1. H2NiSeO5 in C2/c: PBE volume 11 Å^3/atom
2. AuAg2 in P-3m1: LDA calculated E_gap 0.0 eV
3. Sn4Ge9Si3 in Cm, -2% biaxial strain in the (100) plane: PBE volume 25 Å^3/atom
4. kesterite-type copper zinc germanium selenide: PET-OMat-S+D3(BJ) (machine-learned potential) shear modulus (VRH average) 27.19 GPa, E_Hill 71.77 GPa, C11 88.51 GPa, C12 56.07 GPa, C13 55.49 GPa, C33 86.76 GPa
5. NbReS4, 2D slab: r²SCAN IP 6.0 eV
6. TiWO5 in Pmn21, -1.5% biaxial strain in the (100) plane: PBE maximum first-shell bond length around tungsten 2.079 Å, relative change in the (100) interplanar spacing 0.849 %
7. InAl3As4 in P-43m, +2.25% uniaxial strain along [001]: GW (G₀W₀@PBE) calculated E_gap 1.8 eV
8. InGaO3 in P63/mmc, +0.8% biaxial strain in the (0001) plane: PBE cell parameter a 3.396 Å, c 12.13 Å, calculated density 6.376 g/cc, ⟨d_NN⟩ 2.022 Å, shortest bond length from O to its first coordination sphere 1.961 Å, maximum first-shell bond length around oxygen 2.224 Å [observed: unstrained InGaO3 (P63/mmc): a = 3.31, c = 12.039 Å (diffraction)]
9. Cu2InAlO4 in P-3m1, +3.6% uniaxial strain along [1-100]: PBE mean transverse strain ε_trans -0.890 %
10. Hf2ZrS6 in R-3: PBE+D3(BJ) (remark: without LO-TO splitting) ω_max(Γ) 330 cm-1
11. CdSiAs2 (cadmium silicon arsenide) in P3m1, at 3 GPa: LDA D(E) averaged from about 0.2 eV below to about 0.2 eV above E_F 0.351 states/eV per atom, Fermi velocity averaged over the Fermi surface 4.511 10⁵ m/s
12. InGaSe2 in P-3m1: PET-OMAD-S+D3(BJ) (machine-learned potential) enthalpy of formation -0.4 eV atom⁻¹
13. antiperovskite La3InN in Pm-3m, -3% biaxial strain in the (001) plane, other dimensions held: r²SCAN ⟨d_NN⟩ 2.714 Å, shortest bond length from In to its first coordination sphere 3.524 Å, maximum first-shell bond length around indium 3.579 Å
14. 3R-molybdenum diselenide in R3m, -2% biaxial strain in the (0001) plane: GFN1-xTB (tight binding) (remark: doubtful: it relaxed to a cell whose proportions differ from the given one's by over 8%; without LO-TO splitting) ω_max(Γ) 296 cm-1 [observed: MoSe2 (2H, P63/mmc): highest zone-centre phonon 353 cm⁻¹ (few layers, film, 2 layers, 300 K, confocal Raman)]
15. NaMoSe3 in Pm-3m: r²SCAN+rVV10 D(E) averaged from about 0.2 eV below to about 0.2 eV above E_F 0.655 states/eV per atom
16. TiF2 in Fm-3m: PBEsol magnetization M 0.7 μB/atom